PBE+D3(BJ) predicts that trigonal Se [P3221] (+1% biaxial strain in the (0001) plane, other dimensions held) (remark: doubtful: it relaxed to a cell whose proportions differ from the given one's by over 8%) has an energy relative to the unstrained cell of 0.524 meV/atom and a mean in-plane stress, positive in tension of 0.419 GPa.

DFT (PBEsol) gives CuCrHfSe4 [P2/m] a shortest distance from Cu to its first shell of neighbours of 2.476 Å and a longest distance from Cu to its first shell of neighbours of 2.640 Å.

DFT (PBE) predicts that rhombohedral Ag<sub>7</sub>NaO<sub>4</sub> [R-3m, #166] (remark: doubtful: it includes the strain energy of another functional's geometry) has an energy of formation of -0.23 eV per atom.

r2SCAN meta-GGA gives orthorhombic Sn<sub>2</sub>GeSi<sub>2</sub> [Imm2, #44] (+2.4% [100] uniaxial strain, lateral dimensions fixed) a mean distance to the nearest neighbour of 2.535 Å, a shortest distance from Sn to its first shell of neighbours of 2.596 Å and a longest distance from Sn to its first shell of neighbours of 2.780 Å.

DFT (PBE) gives MgCdZnS3 [P3m1] (+2.4% biaxial strain in the (0001) plane, other dimensions held) a mean electron mass of 0.17 electron masses.

r2SCAN meta-GGA gives Cu3Au-type SnPt<sub>3</sub> (-2.25% equibiaxial strain in (110)) (remark: without LO-TO splitting) a top optical phonon of 184 cm⁻¹.

DFT (PBEsol) gives monoclinic Pd<sub>3</sub>Fe<sub>2</sub>Mn [P2/m, #10] (remark: doubtful: it includes the strain energy of another functional's geometry) an energy of formation of -0.02 eV per atom.

DFT (PBEsol) predicts that monoclinic V<sub>2</sub>SeS [C2/m, #12] (uniaxial strain ∥ [010]: -2.25%) has a longest distance from V to its first shell of neighbours of 2.747 Å and a mean transverse strain of 0.568 %.

rev-vdW-DF2 gives ReSSe [P-6m2] an elastic constant C33 of 63.81 GPa and an elastic constant C44 of 17.99 GPa.

DFT-LDA gives rhombohedral GeSb<sub>2</sub>S<sub>4</sub> [R3m, #160] (uniaxial strain ∥ [0001]: +0.5%) (remark: doubtful: the gap is so narrow that the bands may be inverted) a hole mass (harmonic mean over directions) of 0.169 m_e.

Measurements on unstrained BaSnO3 (Pm-3m) find a volume of 13.87 Å³/atom (diffraction). DFT (PBEsol) gives orthorhombic barium tin oxide (BaSnO<sub>3</sub>) [Imma, #74] (uniaxial strain ∥ [001]: +1.6%) a volume of 14.2 Å³ per atom.

LDA+SOC gives cubic Al<sub>4</sub>SbAs<sub>3</sub> [P-43m, #215] (-0.75% equibiaxial strain in (001)) a volume of 23.6 Å³ per atom.

MS2 predicts that tetragonal TiCaO<sub>2</sub>S [P4/mmm, #123] has a calculated band gap of 1.21 eV.

DFT (PBE) gives monoclinic MoWGe<sub>2</sub>Si<sub>2</sub> [C2/m, #12] (-1.5% equibiaxial strain in (010)) a density of states within about 0.2 eV of the Fermi level of 0.123 states/eV per atom.

DFT (PBE) predicts that RuCoNi2 [Cc] (-1.2% uniaxial strain along [100]) has a net moment of 0.74 μB per atom.

DFT (PBEsol) predicts that monoclinic SiGeO<sub>4</sub> [P2<sub>1</sub>, #4] has an energy of formation of -2.17 eV per atom.

WC predicts that tetragonal PdPtW<sub>6</sub> [P4/mmm, #123] has a calculated band gap of 0.00 eV.

MACE-MPA-0 (machine-learned potential) gives monoclinic VTa<sub>2</sub>CN<sub>2</sub> [Pm, #6] (remark: without LO-TO splitting) a top optical phonon of 572 cm⁻¹.

MACE-MPA-0 (machine-learned potential) predicts that tetragonal yttrium monoaluminate (YAlO<sub>3</sub>) [I4/mcm, #140] (remark: without LO-TO splitting) has a top optical phonon of 771 cm⁻¹.

DFT-LDA predicts that rhombohedral CrGaO<sub>3</sub> [R3c, #161] has a net moment of 0.60 μB per atom.

DFT (PBE) predicts that monoclinic TiHfI<sub>8</sub> [P2, #3] (uniaxial strain ∥ [100]: -1%) has a hole mass (harmonic mean over directions) of 0.580 m_e.

DFT (PBEsol) predicts that cubic CoMn [Pm-3m, #221] (-3% equibiaxial strain in (111)) has a net moment of 1.98 μB per atom.

DFT (PBEsol) predicts that monoclinic TiSiC<sub>2</sub> [Cm, #8] (same cell size and shape as HfSiC<sub>2</sub>) has a mean distance to the nearest neighbour of 2.005 Å and a mean distance from the Ti site to its 4 nearest neighbours of 2.084 Å.

In the lab, WSSe (alloy, P63/mmc) shows an optical gap of 1.77 eV (1 layer, micro-photoluminescence peak). HSE06@PBE predicts that trigonal WSSe [P3m1, #156] (+1.6% equibiaxial strain in (0001)) has a calculated smallest direct gap of 1.532 eV.